DFT results

Within GGA-PBE, rhombohedral Ti2NiFeO6 in No. 146 (under biaxial strain of +2% in the (0001) plane, other dimensions fixed) is found to have a largest spin moment on one atom of 3.686 μB and a mean in-plane stress, positive in tension of 8.667 GPa.
Within r2SCAN+rVV10, orthorhombic SiGe in No. 51 (-2.4% isotropic strain within the (100) plane) is found to have a volume of 21 Å³ per atom.
Within GGA-PBEsol, orthorhombic TiCaO3 in No. 62 (uniaxially strained by -1% along [001]) is found to have a longest distance from Ca to its first shell of neighbours of 2.644 Å and a mean transverse strain of 0.284 %.
Within GGA-PBEsol, monoclinic KH2PO3Te in No. 8 is found to have a lowest optical phonon at the zone centre (negative if imaginary) of 69.36 cm⁻¹, a mean electronic relative permittivity of 3.347 and a long-wavelength refractive index (mean over directions) of 1.829.
orthorhombic GaIn5N6 in No. 25 was studied in GGA-PBE, where its volume equals 15 Å³ per atom.
Within GGA-PBE, tetragonal BiZrBaNaO6 in No. 129 (uniaxially strained by -1.5% along [110]) is found to have a volume of 15 Å³ per atom.
Within GGA-PBEsol, rhombohedral Pd4GeSi3 in No. 146 is found to have an energy of formation of -0.4 eV per atom.
Within GGA-PBE, orthorhombic NbSrO3 in No. 74 (pressurized to 5 GPa) is found to have a density of 5.857 g/cm³, a mean distance to the nearest neighbour of 2.135 Å and a shortest distance from Nb to another atom of 2.021 Å.
α-Zr in No. 194 (-3% isotropic strain within the (10-10) plane) was studied in PET-OMat-S (machine-learned potential), where its energy relative to the unstrained cell equals 17.10 meV/atom and its mean in-plane stress, positive in tension equals -4.033 GPa.
tetragonal SnSi3 in No. 115 (uniaxially strained by +2.25% along [110]) was studied in r²SCAN, where its lowest optical phonon at the zone centre (negative if imaginary) equals 108.0 cm⁻¹.
Within WC, rhombohedral TiBaO3 in No. 160 is found to have a volume of 13 Å³ per atom. In the lab, it shows a volume of 12.84 Å³/atom (diffraction).
Within rSCAN, hexagonal ZrSi2C3 in No. 186 (remark: doubtful: it includes the strain energy of another functional's geometry) is found to have an energy of formation of -0.1 eV per atom.
rhombohedral Sc2PbB2O7 in No. 155 was studied in GGA-PBEsol (remark: doubtful: it includes the strain energy of another functional's geometry), where its energy of formation equals -2.7 eV per atom.
hexagonal Sn2Mo in No. 180 (under biaxial strain of +1.6% in the (0001) plane, other dimensions fixed) was studied in SevenNet-l3i5 (machine-learned potential) (remark: doubtful: it relaxed to a cell whose proportions differ from the given one's by over 8%; without LO-TO splitting), where its top optical phonon equals 172 cm⁻¹.
A sheet of InSbSTe2 (on the lattice of BiSbSTe2) was studied in LAK (remark: doubtful), where its ionization potential equals 5.9 eV.
Ti3Al5 in Pmmm (+2% uniaxial strain along [100], other dimensions held) was studied in r²SCAN, where its computed band gap equals 0.0 eV.